Calculated properties

According to PBEsol+U, ordered Cd₀.₄Zn₀.₆S₀.₂Te₀.₈ (R3m) (remark: doubtful: the gap is so narrow that the bands may be inverted) has a hole effective mass (harmonic mean over directions) of 0.160 m_e. At the PBEsol level, ordered Ta₀.₂₅Nb₀.₇₅Mo (Pmmm) (ε_[010] = +0.8%, uniaxial) shows a calculated energy gap of 0.00 eV. According to PET-OMat-S (machine-learned potential), LaZr₂Ni (P4/mmm) has an atomic volume of 22.1 A^3/atom. According to mBEEF, TiPt5P (P4/mmm) has a ΔHf of -0.77 eV per atom. At the r2SCAN+D3(BJ) level, K₂PdF₆ (P3̄m1) shows a calculated minimum direct band gap of 2.619 eV. According to r2SCAN, LaNi3Cu2 (Cmmm) has a bulk resistivity at room temperature of 18.5 μΩ-cm. At the HSE06+D3(BJ) level, CuO (Pnma) shows an atomic volume of 9.7 A^3/atom. In experiments on CuO (C2/c), the volume is 10.11 Å³/atom (diffraction). According to SevenNet-l3i5 (machine-learned potential), LuCuSnS₃ (P2₁/m) has a softest optical mode frequency at q = 0 (negative if unstable) of 35.77 1/cm. According to HSE06, ordered SnS₀.₆Se₀.₄ (Immm) (remark: doubtful: it includes the strain energy of another functional's geometry) has a ΔHf of -0.36 eV per atom. At the r2SCAN+D3(BJ)-ATM level, ordered Hg₀.₈Zn₀.₂Se₀.₂Te₀.₈ (R3m) shows a ΔHf of -0.25 eV per atom. According to r2SCAN, CaCdYZn (P4mm) has a ρab (phonon-limited, 300 K) of 24.09 μΩ-cm, a phonon resistivity ρph parallel to c at T = 300 K of 42.19 μΩ-cm, an EPC constant λ of 0.424 and an electronic MFP λe (T = 300 K) of 5.374 nm. At the r2SCAN level, ordered Hg₀.₂Zn₀.₈Se₀.₂Te₀.₈ (Cm) (+1.5% (001) biaxial strain) shows a ΔE vs. the undeformed cell of 2.641 meV per atom and an avg. in-plane stress (+ = tension) of 0.974 GPa. At the PBEsol level, Sc₃Li₂Zn (P4/mmm) (remark: without LO-TO splitting) shows a top zone-centre optical mode of 363 1/cm. According to PET-MAD-S 1.6 (machine-learned potential), V4C2AsSe (P-6m2) has a ΔHf of -0.65 eV per atom. According to HSE06+BSE, SrAl₂B₂O₇ (R32) has an Eb (lowest direct exciton) of 1.195 eV, a first bright exciton energy EX of 5.215 eV and a real part of the complex refractive index at 589 nm with excitonic effects of 1.632. At the PBEsol level, AuCu₂PS₄ (I4̄2m) shows a compression modulus of 91 GPa.